## AgO (space group C2/m)
r²SCAN+D3(BJ) results
volume: 13 Å³/atom
expt.: AgO (C2/c): volume 13.33 Å³/atom (diffraction)

## AuAgPt₆ (space group P4/mmm), 2 + 2 superlattice
DFT (PBEsol) results
volume: 15 Å³/atom

## CdMgTe₂ (space group P3̄m1), 1 + 1 superlattice
MS2 results
volume: 27 Å³/atom

## rock-salt SnSe (space group Fm3̄m)
PET-OMat-S (machine-learned potential) results
volume: 28 Å³/atom
expt.: volume 27.27 Å³/atom (diffraction)

## Nb₂Se₃ (space group P2₁/m)
GFN1-xTB (tight binding) results
volume: 18 Å³/atom
expt.: volume 20.02 Å³/atom (diffraction)

## Pt₂RhRuFe₂ (space group P4mm), 1 + 1 superlattice
DFT-LDA results
remark: not the ground state
volume: 13 Å³/atom

## NiTi₃ (space group Pm3̄n)
DFT (PBEsol) results
volume: 14 Å³/atom

## HfZrCSe (space group P-6m2)
r2SCAN meta-GGA results
volume: 16 Å³/atom

## PbSeS (space group P2₁2₁2), 2 + 2 superlattice
r2SCAN meta-GGA results
volume: 30 Å³/atom

## chalcopyrite-type SnZnP₂
MACE-MPA-0 (machine-learned potential) results
volume: 23 Å³/atom

## ZrCeSr₂N₄ (space group P2/m), 1 + 1 superlattice
PET-OMat-S+D3(BJ) (machine-learned potential) results
volume: 16 Å³/atom

## SrSbO2Br (space group P21/m)
HSE06 hybrid DFT results
volume: 23 Å³/atom

## CoIrAl2 (space group P4/mmm), 4 + 4 superlattice
MACE-MPA-0 (machine-learned potential) results
volume: 13 Å³/atom

## Ni₆MoNb (space group P6̄m2), 1 + 1 superlattice
SevenNet-l3i5 (machine-learned potential) results
volume: 12 Å³/atom

## B₄SbAsP₂ (space group Pm), 1 + 1 superlattice
PET-OMat-S (machine-learned potential) results
volume: 14 Å³/atom

## Ga₆Ba₂SiGe (space group Amm2), 1 + 1 superlattice
PET-MAD-S 1.6 (machine-learned potential) results
volume: 22 Å³/atom